DFT results

MACE-MPA-0 (machine-learned potential) gives Fe3V [Fmmm, #69] an average volume per atom of 11.6 Å3/atom.

Measurements on TlNiO3 (P21/c) find a volume of 10.66 Å³/atom (diffraction). PET-OMat-S (machine-learned potential) gives TlNiO3 [Pnma] an average volume per atom of 11.3 Å3/atom.

rVV10 predicts that N2O6Pd [P2_1/c, #14] has an average volume per atom of 12.3 Å3/atom.

DFT (PBEsol) predicts that AuHf2Ta [P4/mmm, #123] has an average volume per atom of 19.1 Å3/atom.

DFT (PBEsol) gives B4Cr2Mn [Immm, #71] an average volume per atom of 7.8 Å3/atom.

DFT (PBEsol) gives Au4PtU [F-43m, #216] an average volume per atom of 18.5 Å3/atom.

DFT-LDA predicts that O3Sn2Zn [Pmn2_1, #31] has an average volume per atom of 17.4 Å3/atom.

PET-MAD-S 1.6 (machine-learned potential) predicts that Ag2HgSnTe4 [Fmm2, #42] has an average volume per atom of 34.1 Å3/atom.

r2SCAN meta-GGA predicts that Mg2Cd4Se3S2Te [Cm] has an average volume per atom of 27.8 Å3/atom.

DFT (PBEsol) predicts that AcCN2F [P21/m] has an average volume per atom of 14.3 Å3/atom.

r2SCAN meta-GGA predicts that A15 CoV3 has an average volume per atom of 12.3 Å3/atom.

EAM (force field) predicts that CoPt3Al4 [Im-3m] has an average volume per atom of 14.5 Å3/atom.

GFN1-xTB (tight binding) predicts that GeSi2Sn3 [I-4m2, #119] has an average volume per atom of 27.7 Å3/atom.

r2SCAN meta-GGA predicts that BrHK2S [P2_1/m, #11] has an average volume per atom of 28.4 Å3/atom.

r2SCAN meta-GGA gives Ir3Mg2Zn6 [C2/m, #12] an average volume per atom of 14.2 Å3/atom.

r2SCAN meta-GGA predicts that Nb6CuAs2 [P-62m] has an average volume per atom of 16.8 Å3/atom.

HSE06 hybrid DFT gives BeS2Zn [Pmn2_1, #31] an average volume per atom of 16.9 Å3/atom.

SevenNet-l3i5+D3(BJ) (machine-learned potential) predicts that InGaTe3 [Cmc21] has an average volume per atom of 31.4 Å3/atom.

DFT (PBEsol) predicts that LaSn [P2_1/m, #11] has an average volume per atom of 30.9 Å3/atom.

DFT (PBEsol) gives XA-type CoGaMn2 (remark: doubtful) an average volume per atom of 11.4 Å3/atom.

r2SCAN meta-GGA gives Fe7Ga3 [C2/m] an average volume per atom of 12.3 Å3/atom.

rev-vdW-DF2 predicts that Mo2ReS8W [Cm, #8] has an average volume per atom of 17.7 Å3/atom.

DFT (PBEsol) predicts that ordered ScZrFeSi0.5Ge1.5 [Cm, #8] has an average volume per atom of 16.2 Å3/atom.

DFT (PBEsol) gives FePtSb2Ti2 [I-42d, #122] an average volume per atom of 18.0 Å3/atom.